- BaSnH2Cl8 in P-1: HSE calculated band gap Eg 4.0 eV
- Tl3UPu2Te6 in C2/m: HSE calculated band gap Eg 1.3 eV
- Na2Sc2PaS6 in C2/m: HSE calculated band gap Eg 1.6 eV
- C7H10ClN in Pca21: HSE calculated band gap Eg 5.2 eV
- C11H15N3O6 in P-1: HSE calculated band gap Eg 2.7 eV
- Rb2SrCeBr8 in P2/m: HSE calculated band gap Eg 1.9 eV
- Fe4Ni3Pd in Pmma: HSE calculated band gap Eg 0.0 eV
- MgAu2Ge in P21/m: HSE calculated band gap Eg 0.0 eV
- CaEuCl4 in Cmmm: r2SCAN+rVV10 calculated band gap Eg 1.3 eV
- ordered NaInSe0.5S1.5 in C2: HSE calculated band gap Eg 2.8 eV [experimental value: NaInSe0.5S1.5 (alloy, R-3m): band gap 2.89 eV (optical reflectance)]
- SnIr3Te5 in P2/m: HSE calculated band gap Eg 0.0 eV
- C14H22N2Sn in Cmcm: HSE calculated band gap Eg 2.5 eV